First-principles data

Task: estimate the LDA result for CoSi2/Si (type A, doping 2.05 × 10²⁰ cm⁻³).
Answer: separation work 2.88 J/m², depth of the Fermi level in the slab's own bands 0.00 eV, log10 of ρc for the n-type contact -9.14 Ω cm² and log10 specific contact resistivity, p-type -8.55 Ω cm²

Task: estimate the learned potential, on a structure that it relaxed and DFT didn't result for CeIr2Zn2(112) surface [#139].
Answer: E_ads(N) from an ML potential on its own relaxed geometry without DFT relaxation 0.44 eV, E_ads(O) from an ML potential on its own relaxed geometry without DFT relaxation -0.67 eV and adsorption energy of N relative to that of O from a machine-learned potential, on a structure relaxed with that potential rather than DFT 1.11 eV

Q: What does r2SCAN give for Ti2Ta2Al2C5 [#166]?
A: The formation energy per atom is -0.64 eV/atom.

Task: estimate the PBE result for the (0001) surface of BaYGa4 [P6/mmm].
Answer: workfunction 1.72 eV

Q: What does the study of doping limits (r2SCAN+rVV10, against HSE06's band edges) give for Zn5TeSe4 [#160]?
A: The p-type pinning level E_pin − E_VBM is -0.92 eV and the EC − EF at the n-type doping limit is -0.07 eV.

Task: estimate the LDA result for scheelite-type HfSiO4.
Answer: atomic volume 9.4 A^3/atom
In the lab, HfSiO4 (I41/amd) shows a volume of 10.73 Å³/atom (diffraction).

Q: What does the study of doping limits (r2SCAN, against HSE06's band edges) give for Ca3BN3 [#123]?
A: The p-type pinning level E_pin − E_VBM is -0.10 eV and the EC − EF at the n-type doping limit is -0.81 eV.

Q: What does r2SCAN+rVV10 give for Ca3O2(OH)2 [#166]?
A: The ρ is 2.92 g/cc, the formation energy with respect to competing phases is 12 meV/atom and the cohesive energy per atom is 5.11 eV/atom.

Task: estimate the r2SCAN result for LuRhIn [#62].
Answer: formation energy per atom -0.81 eV/atom

Task: estimate the r2SCAN result for KCuNb2S4 [#156].
Answer: ρ 4.75 g/cc, formation energy with respect to competing phases 95 meV/atom and cohesive energy per atom 4.86 eV/atom

Q: What does r2SCAN give for Gd2CuO4 [#139]?
A: The formation energy per atom is -2.88 eV/atom.

Task: estimate the band alignment in G0W0 (on r2SCAN's bands) result for Be3ZnPo2Te2(100) surface [#6].
Answer: G₀W₀ ionisation potential (IP) 5.55 eV and electron affinity χ of the lowest-energy surface from G_0W_0 3.07 eV

Task: estimate the r2SCAN result for LaUS2 [#166].
Answer: maximum on-site magnetic moment 2.51 μB, magnetization 0.37 T, absolute spin polarisation at the Fermi level 13 % and energy change from FM to the most stable non-FM ordering 10 meV per magnetic atom

Q: What does r2SCAN give for RhOF [Pmn21]?
A: The atomic volume is 11.1 A^3/atom.

Q: What does HSE06 level and multiphonon plus radiative capture, with detailed balance give for carbon in Al10Ga26N36?
A: The peak temperature in deep level transient spectroscopy is 514 K.

Task: estimate the HSE06 result for KCaP [#62].
Answer: computed Eg (direct) 2.70 eV